Simulation summary

Compound; Space group; Case; Functional; Remark; Result; experiment
langasite-type Ca3Al3Si2NbO14; -; -; GGA-PBEsol; -; volume 12 Å³ per atom; -
Mg3WAu12; P4/mmm; -; TPSS; doubtful: it includes the strain energy of another functional's geometry; formation energy -0.1 eV per atom; -
intermetallic MgCa; Pm-3m; -; MACE-MPA-0 (machine-learned potential); -; "longitudinal speed of sound in a polycrystal 5.108 km/s; transverse speed of sound in a polycrystal 2.976 km/s; elastic Debye temperature 312.2 K"; -
GaAlS3; Cmc21; -2.25% biaxial strain in the (010) plane; HSE06+D3; -; "calculated smallest direct gap 3.932 eV; energy relative to the unstrained cell 12.55 meV/atom; mean in-plane stress, positive in tension -4.577 GPa"; -
Sn3Ge7Pb2; Cm; -; PET-OMAD-S (machine-learned potential); -; lowest optical phonon at the zone centre (negative if imaginary) 20.25 cm⁻¹; -
TiRbPO5; Pna2_1; external pressure of 5 GPa; DD-r²SCANH; -; calculated smallest direct gap 6.072 eV; TiRbPO5 (Pna21) at ambient pressure: optical gap 3.22 eV (along c, polarized transmission)
MgPd4Ag4; I4/mmm; -1.5% biaxial strain in the (110) plane; r²SCAN; -; strain normal to the (110) plane 2.030 %; -
intermetallic NiAg2Cu4; R3m; -; EAM (force field); -; bulk modulus 117 GPa; -
Fe3Co4Si (iron cobalt silicide); P4/mmm; -; GGA-PBEsol; -; "density of states within about 0.4 eV of the Fermi level 0.861 states/eV per atom; spin polarisation near the Fermi level -51.55 %; largest spin moment on one atom 2.709 μB"; -
Ti4InN2S; P-6m2; +1.2% biaxial strain in the (11-20) plane; r²SCAN; -; volume 13 Å³ per atom; -
C4H20B4Cl2N2O6; P-1; +1.6% uniaxial strain parallel to [010]; GW (G0W0@r²SCAN); -; calculated smallest direct gap 7.215 eV; -
Pb4Cd2Se3Te3; Cm; at 1.5 GPa; HSE; -; "lattice constant a 14.33 Å; lattice constant b 4.351 Å; lattice constant c 12.25 Å; density 8.034 g/cm³; mean distance to the nearest neighbour 2.972 Å; shortest distance from Cd to its first shell of neighbours 2.824 Å"; -
Pt5Se6Te4; P-3m1; -; rev-vdW-DF2; doubtful: it includes the strain energy of another functional's geometry; formation energy -0.3 eV per atom; -
TiNbN2 (titanium niobium nitride); P4/mmm; -0.8% equibiaxial strain in (001); r²SCAN; -; volume 10 Å³ per atom; -
Na5H4F; R-3m; +1% equibiaxial strain in (0001); HSE; -; "lattice constant a 3.404 Å; lattice constant c 41.16 Å; density 1.664 g/cm³; mean distance to the nearest neighbour 2.393 Å; shortest distance from H to its first shell of neighbours 2.404 Å; longest distance from H to its first shell of neighbours 2.405 Å"; -
intermetallic ZrFe4Al8; I4/mmm; external pressure of 5 GPa; r²SCAN+rVV10; -; net magnetic moment 0.5 μB per atom; -
ZrWSn2S8 (zirconium tungsten tin sulfide); C2/m; -; LDA; doubtful: it includes the strain energy of another functional's geometry; formation energy -0.8 eV per atom; -
C18H8B2N4O4; P-1; external pressure of 2 GPa; rVV10; without LO-TO splitting; highest zone-center phonon frequency 3204 cm⁻¹; -
Li3SbS3; R-3; +1% equibiaxial strain in (0001); MACE-MPA-0 (machine-learned potential); -; volume 21 Å³ per atom; -
V3Hf2Ta3C8 (vanadium hafnium tantalum carbide); P2/m; -; HSE12s; -; calculated band gap 0.0 eV; -
ScCaSeS; R3m; -; SevenNet-0 (machine-learned potential); -; "shear modulus (Hill average) 31.75 GPa; Young's modulus (Hill average) 82.16 GPa; elastic constant C11 108.3 GPa; elastic constant C12 44.25 GPa; elastic constant C13 48.79 GPa; elastic constant C33 97.30 GPa"; -
AlGaBAs2P; P2_1; -; HSE; -; calculated band gap 1.3 eV; -
Pb2ZrO4 (lead zirconium oxide); I4/mmm; -; MS1; -; mean electron effective mass 0.40 electron masses; -
Ta8Nb3; C2/m; -3% biaxial strain in the (001) plane; r²SCAN; -; volume 18 Å³ per atom; -